First-principles data

Compound, Space group, System, observed, Functional, Remark, Result
monoclinic Ti2GeSi3, C2, -, -, PBEsol, -, shortest Ge–X distance (X in the first shell) 2.551 Å; d_max from Ge to its first coordination shell 2.793 Å
Cd2HgS2Se, P3m1, -, -, PBE, doubtful: the gap is so narrow that the bands may be crossed or inverted, theoretical band-gap energy 0.03 eV
2H-SiGe, -, "-2.25% [1-100] uniaxial strain, lateral dimensions fixed", -, PBEsol, -, lowest optical phonon frequency at Γ (imaginary shown as negative) 66.45 cm⁻¹
hexagonal LaCrGe3, P63/mmc, -, saturation moment per atom 0.25 μB (hexagonal), revPBE, -, magnetic moment per atom 0.25 μB per atom
orthorhombic HfZrO4, Cmmm, +1.5% biaxial strain parallel to (001), -, GW (G0W0@PBE), -, theoretical Eg^dir 5.032 eV
hexagonal TiHfSi, P63/mmc, -, -, PBEsol, -, lowest optical phonon frequency at Γ (imaginary shown as negative) 110.0 cm⁻¹
MnP-type NiSi, -, +1% biaxial strain parallel to (001), -, PBE, -, lowest optical phonon frequency at Γ (imaginary shown as negative) 150.2 cm⁻¹
defect chalcopyrite CdAl2Te4, I-4, -, -, LDA, -, "lowest optical phonon frequency at Γ (imaginary shown as negative) 52.04 cm⁻¹; relative permittivity εr (electronic contribution, averaged over directions) 8.666; n∞ (orientational average) 2.944"
4H-SiC, P63mc, initialized in form 1 of P63mc, SiC (R3m): volume 10.36 Å³/atom (diffraction), SevenNet-0+D3(BJ) (machine-learned potential), -, volume 10.3 Å³ per atom
Cs3Cu8Se6, C2/m, -, volume 22.98 Å³/atom (diffraction), PET-OMat-S (machine-learned potential), -, volume 22.9 Å³ per atom
Nb2CrSi6, C222, -, -, PET-OMat-S (machine-learned potential), -, G_Hill 121.1 GPa; aggregate Young's modulus Y (VRH) 295.8 GPa; isotropic Poisson ratio (VRH) 0.222; polycrystalline longitudinal elastic wave velocity vl 7.922 km/s; polycrystalline transverse sound velocity 4.738 km/s; Debye temperature from elastic constants 649.2 K
cubic perovskite BaTiO3, -, -2.4% uniaxial deformation along [110], "unstrained BaTiO3 (P4mm): highest zone-centre phonon 515 cm⁻¹ (single crystal, Raman)", rigid-ion Morse (force field), without LO-TO splitting, highest-frequency Γ mode without LO–TO splitting 672 cm⁻¹
HfSSe, -, "2D sheet, uniaxial strain of +3.2% parallel to the shortest primitive vector", -, MACE-MPA-0 (machine-learned potential), -, strain energy per atom 8.284 meV per atom; uniaxial stress (tension positive) 2.023 N/m
monoclinic Zn2SSe, Cm, +1% biaxial strain parallel to (100), -, Stillinger-Weber (force field), -, strain energy per atom 1.941 meV per atom; average in-plane stress (σxx + σyy)/2 (tensile > 0) 1.447 GPa
hexagonal MoRuSi, P-62m, -, -, revPBE, "doubtful: the average over energy may be far from the value at the Fermi level itself, and can even change the other way", mean density of states in a window of roughly ±0.2 eV centred on EF 1.024 states/eV per atom
tetragonal Pb2SnTiO6, P4mm, +2% biaxial strain parallel to (001), -, MACE-MPA-0 (machine-learned potential), -, volume 14.0 Å³ per atom
orthorhombic HfZr2TiO8, C222, "-3% (001) biaxial strain, out-of-plane dimension fixed", -, PBEsol, -, mean NN distance 1.966 Å; shortest Ti–X distance (X in the first shell) 1.919 Å; d_max from Ti to its first coordination shell 1.976 Å
tetragonal ZnCu2, I4/mmm, -, -, PBE, -, crystal density 8.356 g/cc; mean NN distance 2.547 Å; lattice constant a 3.028 Å; unit-cell parameter c 8.346 Å; average of the 14 shortest interatomic distances from the Zn site 2.723 Å
rhombohedral TaNbCN, R3m, -, -, rSCAN, doubtful: it includes the strain energy of another functional's geometry, ΔEf -0.98 eV per atom
monoclinic PtMoS4, P2/m, external pressure of 1 GPa, -, rev-vdW-DF2, -, volume 18.1 Å³ per atom
LuMo2Fe10, Immm, -, -, PBE, -, "theoretical Eg sampled on the k-grid (possibly larger than the full-zone gap, set to 0 when less than 0.1 eV) 0.00 eV"
rhombohedral SnSi4Ge5, R3m, -1% biaxial strain parallel to (0001), -, PBEsol, -, lattice constant a 3.951 Å; unit-cell parameter c 49.32 Å; crystal density 4.440 g/cc; mean NN distance 2.410 Å; shortest Si–X distance (X in the first shell) 2.375 Å; d_max from Si to its first coordination shell 2.412 Å
cubic CaF2, Fm-3m, -, volume 13.58 Å³/atom (diffraction), r²SCAN, -, volume 13.3 Å³ per atom
rhombohedral CuFeC2O6, R-3, -0.75% biaxial strain parallel to (0001), -, B3LYP, -, magnetic moment per atom 0.50 μB per atom
tetragonal Sr2BiTaO6, I4/m, -, -, LDA, -, volume 14.3 Å³ per atom
monoclinic Sc2Si2O7, P21/m, -, -, r²SCAN, -, average of the 7 shortest interatomic distances from the Sc site 2.212 Å
tetragonal Cr2HF, P-4m2, -, -, PBE, not the ground state, mean density of states in a window of roughly ±0.2 eV centred on EF 1.158 states/eV per atom; Fermi velocity averaged over the Fermi surface 1.523 10⁵ m/s; spin polarisation in the vicinity of the Fermi level 66.37 %
trigonal Pb3Zn3SSe5, P3m1, -, -, PW91, -, theoretical Eg^dir 0.780 eV
trigonal Sn3V2S2Se8, P3m1, -, -, vdW-DF-cx, doubtful: it includes the strain energy of another functional's geometry, ΔEf -0.52 eV per atom
monoclinic Ga5PAs3Sb, Cm, -, -, PET-MAD-S 1.6 (machine-learned potential), -, ΔEf -0.40 eV per atom
Sb2S3, -, "2D sheet, both in-plane lattice constants changed by +1%", -, PW91, without LO-TO splitting, highest-frequency Γ mode without LO–TO splitting 271 cm⁻¹
PbMgFeH6, F-43m, -, -, SevenNet-0 (machine-learned potential), -, ΔEf -0.06 eV per atom